* Ba2CdIn2O6 (#12): HSE06 (remark: without LO-TO splitting) highest Γ-point phonon frequency 677 cm⁻¹
* ordered CdS0.5Se0.25Te0.25 (#160), uniaxially strained by +1.5% along [1-100]: PET-OMAD-S (machine-learned potential) (remark: without LO-TO splitting) highest Γ-point phonon frequency 286 cm⁻¹
* cubic Heusler Mn3Ga: SevenNet-l3i5 (machine-learned potential) (remark: not the ground state; without LO-TO splitting) highest Γ-point phonon frequency 242 cm⁻¹
* Na2CdSnO4 (I-4): PBEsol (remark: without LO-TO splitting) highest Γ-point phonon frequency 638 cm⁻¹
* In2BP3 (#119): r²SCAN (remark: without LO-TO splitting) highest Γ-point phonon frequency 614 cm⁻¹
* ordered Hf0.5Zr1.5SnN (#156): PBEsol (remark: without LO-TO splitting) highest Γ-point phonon frequency 527 cm⁻¹
* Sc2S (P-3m1): HSE06 (remark: without LO-TO splitting) highest Γ-point phonon frequency 336 cm⁻¹
* Sc2Se2Te (Immm): HSE06 (remark: without LO-TO splitting) highest Γ-point phonon frequency 262 cm⁻¹
* N3Cl (Cmc21): r2SCAN+D3(BJ) (remark: without LO-TO splitting) highest Γ-point phonon frequency 2177 cm⁻¹
* Mg2GeZn2O5 (#160): MACE-MPA-0 (machine-learned potential) (remark: without LO-TO splitting) highest Γ-point phonon frequency 556 cm⁻¹
* BaAg2Sn2 (#139), +1.5% equibiaxial strain in (100): HISS (remark: without LO-TO splitting) highest Γ-point phonon frequency 153 cm⁻¹
* V2In (#139): N12 (remark: without LO-TO splitting) highest Γ-point phonon frequency 290 cm⁻¹
* ordered NaScSe0.5Te1.5 (#5): PBEsol (remark: without LO-TO splitting) highest Γ-point phonon frequency 281 cm⁻¹
* CuGaSe2 (P3m1): PBEsol (remark: without LO-TO splitting) highest Γ-point phonon frequency 268 cm⁻¹; vs observed: CuGaSe2 (I-42d): highest zone-centre phonon 257 cm⁻¹ (polarised infrared reflectivity)
* Cu5Si (Cmmm): r²SCAN (remark: without LO-TO splitting) highest Γ-point phonon frequency 282 cm⁻¹
* ZrTiTe4 (P2/m), +3.6% shear strain between [010] and [100]: rVV10 (remark: without LO-TO splitting) highest Γ-point phonon frequency 230 cm⁻¹
* Be6S5O (#157), +1.6% equibiaxial strain in (0001): PBEsol (remark: without LO-TO splitting) highest Γ-point phonon frequency 663 cm⁻¹
* Mg3TaN3 (Cmcm), +2% biaxial strain in the (100) plane, other dimensions held: r²SCAN (remark: without LO-TO splitting) highest Γ-point phonon frequency 847 cm⁻¹
* Li7O2Cl3 (#139), 6 GPa: PBEsol (remark: without LO-TO splitting) highest Γ-point phonon frequency 700 cm⁻¹
* HfSnSSe3 (#8): LDA (remark: without LO-TO splitting) highest Γ-point phonon frequency 295 cm⁻¹
* MgSe2 (#166), +1.2% equibiaxial strain in (0001): LDA (remark: without LO-TO splitting) highest Γ-point phonon frequency 274 cm⁻¹
* Ni2In2Sb (P-3m1), on the lattice of Au2In2Sb: PBEsol (remark: without LO-TO splitting) highest Γ-point phonon frequency 194 cm⁻¹
* KAgC2 (#123): vdW-DF2 (remark: without LO-TO splitting) highest Γ-point phonon frequency 1962 cm⁻¹; vs observed: highest zone-centre phonon 1963 cm⁻¹ (Raman)
* half-Heusler LuNiSb, 8 GPa: PBEsol (remark: without LO-TO splitting) highest Γ-point phonon frequency 222 cm⁻¹
* TlRbBi2S4 (C2): PBEsol (remark: without LO-TO splitting) highest Γ-point phonon frequency 271 cm⁻¹
* TiS (P-62m): HSE06 (remark: without LO-TO splitting) highest Γ-point phonon frequency 456 cm⁻¹
* L12 TiPt3 (#221), 12 GPa: LDA (remark: without LO-TO splitting) highest Γ-point phonon frequency 209 cm⁻¹
* cubic antiperovskite Ca3GeO (Pm-3m): PBEsol (remark: without LO-TO splitting) highest Γ-point phonon frequency 343 cm⁻¹
* Ag2HgGeSe3Te (Cm), at 1 GPa: PBEsol (remark: without LO-TO splitting) highest Γ-point phonon frequency 265 cm⁻¹
* IrPt (#51), in the unit cell of CoPt: MACE-MPA-0 (machine-learned potential) (remark: without LO-TO splitting) highest Γ-point phonon frequency 264 cm⁻¹
* ordered Zr0.5Hf0.5Ru (#123): HSE06 (remark: without LO-TO splitting) highest Γ-point phonon frequency 268 cm⁻¹
* Cs2TiBr5I (#107), -0.5% equibiaxial strain in (110): r²SCAN (remark: without LO-TO splitting) highest Γ-point phonon frequency 253 cm⁻¹